Calculations on the Sc<sub>3</sub>Cu<sub>4</sub>Si<sub>2</sub>(10-10) surface in P-62m, No. 189 (11.0 Å slab) with DFT (PBEsol) yield an average DOS within approximately ±0.2 eV of the Fermi level of 0.629 states/eV per atom. Calculations on Ca4PtBiO in I4mm with r2SCAN+D3(BJ) yield an average DOS within approximately ±0.4 eV of the Fermi level of 0.307 states/eV per atom. With DFT (r2SCAN), we obtain for Rb4IrO4 in C2/m an E<sub>f</sub> of -1.3 eV/atom. Calculations on Cd substituting for Al in Y<sub>3</sub>AlO<sub>6</sub> in Cmc2<sub>1</sub>, No. 36 (substitution level 1/4) with hybrid DFT (HSE06) yield an a of 8.875 angstrom, a b lattice parameter of 11.05 angstrom, a c lattice constant of 5.410 angstrom, an avg. dopant–NN distance (4 neighbors) of 2.139 angstrom and a relative change in mean atomic volume of 2.151 %. Calculations on Pt4S3Se5 in Cm with r2SCAN+D3(BJ)-ATM yield an E<sub>f</sub> of -0.5 eV/atom. Calculations on AuCuSeS<sub>3</sub> in P2<sub>1</sub>/m, No. 11 with DFT (PBEsol) yield a mean atomic volume of 19 Å³/atom. With vdW-DF-cx, we obtain for ordered ZrTiGe<sub>0.5</sub>Si<sub>0.5</sub> in P4mm, No. 99 an average DOS within approximately ±0.4 eV of the Fermi level of 0.836 states/eV per atom. With r2SCAN+D3(BJ), we obtain for the K<sub>2</sub>CuIrH<sub>6</sub>(11-20) surface in P-3m1, No. 164 (5.6 Å slab) an ionization potential of 3.2 eV. Calculations on the half-Heusler LiGaSi(110) surface (22.6 Å slab) with DFT (r2SCAN) yield a work function of 4.1 eV. Calculations on O substituting for F (site 2 of 5) in K<sub>2</sub>HTiF<sub>7</sub> in P2<sub>1</sub>/m, No. 11 (substitution level 1/28) with DD-r2SCANH (remark: doubtful: the result may have an error that comes from the set-up or the analysis) yield a max. atomic spin moment m<sub>s</sub> of 0.721 Bohr magnetons. With DFT (PBEsol), we obtain for the (101) surface of PdNiCu4 in P4/mmm (10.2 Å film) a work function of 4.7 eV. With vdW-DF3-opt1, we obtain for Pd5Ag2 in C2/c an average DOS within approximately ±0.4 eV of the Fermi level of 1.355 states/eV per atom. With hybrid DFT (HSE06), we obtain for RbZn<sub>2</sub>BO<sub>3</sub>Cl<sub>2</sub> in R32, No. 155 a theoretical largest eigenvalue gap in the neighborhood of the Fermi level of 5.539 eV and a theoretical energy of the lowest unoccupied state relative to the highest occupied state of 5.539 eV. In the lab, it shows an optical gap of 6.25 eV (UV absorption edge). Calculations on Ni substituting for Fe in FeCo<sub>4</sub>Ga<sub>3</sub> in P4/mmm, No. 123 (substitution level 1/4) with DFT (PBEsol) yield an average DOS within approximately ±0.4 eV of the Fermi level of 0.627 states/eV per atom, a near-E<sub>F</sub> spin polarization of -15.13 % and a max. atomic spin moment m<sub>s</sub> of 2.798 Bohr magnetons. With DFT (PBEsol), we obtain for AuCuF<sub>6</sub> in P2<sub>1</sub>/c, No. 14 an E<sub>f</sub> of -1.2 eV/atom. Calculations on a neutral Sr vacancy (site 1 of 2) in Sr3TiAl2O9 in P-3m1 (45-atom cell) with hybrid DFT (HSE06) yield an average DOS within approximately ±0.4 eV of the Fermi level of 0.452 states/eV per atom.